First-principles data

1. gamma-TaNO: DFT (LDA) atomic volume 13.1 Å^3/atom [lab value: volume = 13.51 Å³/atom (diffraction)]
2. YScAsTe (space group Cm): MACE-MPA-0 (machine-learned potential) atomic volume 25.1 Å^3/atom
3. Ba2Mg2AsPO (space group Cmcm): DFT-PBEsol atomic volume 22.5 Å^3/atom
4. AuAlS2 (space group C2/m): DFT (LDA) atomic volume 18.6 Å^3/atom
5. Hf4TiZn5 (space group P4/mmm): DFT-HSE06 atomic volume 17.5 Å^3/atom
6. alpha-rubidium telluride (space group Pnma): DFT-r2SCAN atomic volume 46.6 Å^3/atom
7. Ag2AuVSe4 (space group P-42m): DFT-PBEsol (remark: doubtful: two programs disagree under PBEsol) atomic volume 27.2 Å^3/atom
8. Ba3As2S8 (space group P-3m1): DFT-PBEsol atomic volume 25.7 Å^3/atom
9. PbCdSnSe3 (space group C2): DFT-HSE06 atomic volume 26.6 Å^3/atom
10. AgBO2 (silver metaborate) (space group C2/c): DFT-r2SCAN atomic volume 12.2 Å^3/atom
11. Y3ScAg2 (space group P4/mmm): PET-OMat-S (machine-learned potential) atomic volume 25.6 Å^3/atom
12. ScAuAgGa (space group F-43m): PET-OMAD-S (machine-learned potential) atomic volume 17.1 Å^3/atom